Computed values

Na6Si3OS8 (P21/c) by rev-vdW-DF2 → volume 21.8 Å³ per atom
NaInTe2 (I4/mcm), on the r2SCAN+rVV10 structure by HISS → theoretical band gap 1.60 eV
Heusler Co₂FeSi by vdW-DF-cx → lattice constant a 5.567 Å; vs observed: a = 5.647 Å (L2_1 full-Heusler)
fcc Ca (Fm-3m) by r²SCAN → volume 43.1 Å³ per atom; vs observed: volume = 43.63 Å³/atom (299 K, diffraction)
tetragonal barium neodymium copper oxide BaNd₂CuO₅ (P4/mbm, tetragonal) by revPBE (remark: of the electrons alone, at long wavelengths) → refractive index 2.36, birefringence 0.141
filled skutterudite CeOs₄P₁₂ by optB88-vdW → spin moment of Ce 0.00 μB
Pt2Si (I4/mmm) by MS2 → lattice constant a 3.926 Å, lattice constant c 5.916 Å; vs observed: a = 3.933, c = 5.91 Å (α, ZrH2 type, at 34 at.% Si)
B32 LiIn by LDA → elastic constant C33 50.4 GPa, elastic constant C44 36.6 GPa, elastic constant C66 36.6 GPa; vs observed: C44 = 26.36 GPa (single crystal, 293 K, ultrasonic)
cassiterite (stannic oxide) by r2SCAN+rVV10 → highest phonon at Γ with LO-TO splitting 772 cm⁻¹
chalcopyrite CuGaSe2 (I-42d) by r²SCAN → theoretical least direct gap 0.57 eV; vs observed: band gap = 1.63 eV (chalcopyrite, 298 K, one of two listed values)
NaCl-type strontia by r2SCAN+D3 → isotropic shear modulus 61.5 GPa, isotropic Young's modulus 152 GPa, isotropic Poisson's ratio 0.238, elastic constant C11 193 GPa, elastic constant C12 48.6 GPa, elastic constant C13 48.6 GPa; vs observed: shear modulus = 59 GPa (rocksalt), Young's modulus = 143 GPa (cubic, 293 K, polycrystal average from single-crystal data), Poisson's ratio = 0.21 (cubic, polycrystal, 293 K), C11 = 173 GPa (NaCl type, single crystal, 298 K, adiabatic), C12 = 46 GPa (298 K)
rutile magnesium fluoride by BEEF-vdW → bulk modulus 89 GPa; vs observed: bulk modulus = 101.32 GPa (tetragonal)
tetragonal hafnium silicide Hf₃Si₂ (P4/mbm, tetragonal) by rVV10 → volume 18.3 Å³ per atom
Sm-211 (BaSm₂CuO₅) by HSE06 → volume 14.4 Å³ per atom; vs observed: volume = 14.42 Å³/atom (diffraction)
Ti₂CS MAX phase by BLYP → formation energy -1.21 eV per atom
rock-salt chromium mononitride (Fm-3m, cubic) by LDA (remark: without LO-TO splitting) → highest zone-center phonon 322 cm⁻¹; vs observed: CrN (Fm-3m): highest zone-centre phonon = 403 cm⁻¹ (film, 300 K, far-infrared ellipsometry)
chalcopyrite copper gallium disulfide by revPBE → theoretical band gap 0.60 eV; vs observed: band gap = 2.35 eV (powder, 295 K, diffuse reflectance)
orthorhombic CaZn₂ intermetallic (Imma, orthorhombic) by HSE06 → volume 21.7 Å³ per atom
zinc-blende AlAs (F-43m), on the r2SCAN structure by G₀W₀@HSE06 → theoretical band gap 2.58 eV; vs observed: band gap = 2.15 eV (300 K)
HoVO4 (I41/amd) by PBE0 → lattice constant a 7.093 Å, lattice constant c 6.235 Å; vs observed: a = 7.121, c = 6.293 Å
tetragonal thorium silicide Th₃Si₂ (P4/mbm, tetragonal) by r2SCAN-L → lattice constant a 7.872 Å, lattice constant c 4.169 Å; vs observed: a = 7.841, c = 4.166 Å (tetragonal)
bcc Fe (Im-3m) by r2SCAN+D3 → volume 11.6 Å³ per atom; vs observed: volume = 11.77 Å³/atom (300 K, diffraction)
α-strontium metasilicate by PBE → theoretical band gap 4.63 eV
TiCoSn (F-43m) by r2SCAN+rVV10 → spin moment of Ti 0.00 μB, spin moment of Co 0.98 μB
Ba2BiInSe5 (Cmc21) by RPBE → lattice constant a 4.412 Å, lattice constant b 19.764 Å, lattice constant c 13.668 Å; vs observed: a = 4.328, b = 19.117, c = 13.181 Å (293 K, diffraction, on the paper's own axes)
calcite-type FeBO3 (R-3c) by PBEsol, harmonic, on the crystal relaxed again in that → highest phonon at Γ with LO-TO splitting 1258 cm⁻¹
orthoferrite TmFeO₃ by RPBE (remark: 4f moments left out) → spin moment of Fe 3.60 μB
hexagonal zinc sulphide by r2SCAN+D3 → volume 19.3 Å³ per atom; vs observed: volume = 19.81 Å³/atom (diffraction)
hexagonal YMO (YMnO₃) (P6₃cm, hexagonal) by rVV10 → spin moment of Mn 3.03 μB; vs observed: ordered moment = 2.9 μB (hexagonal, for Mn, 30 K, neutron powder diffraction)
monoclinic silver orthovanadate by RPBE → formation energy -1.06 eV per atom
orthorhombic lithium nickel phosphate (LiNiPO₄) (Pnma, orthorhombic) by PBE+D3 (remark: D3 may have made this false; without LO-TO splitting) → highest zone-center phonon 1082 cm⁻¹
tetragonal barium terbium niobium oxide Ba₂TbNbO₆ (I4/m, tetragonal) by r2SCAN+D4 → lattice constant a 5.962 Å, lattice constant c 8.505 Å; vs observed: a = 5.984, c = 8.482 Å (diffraction)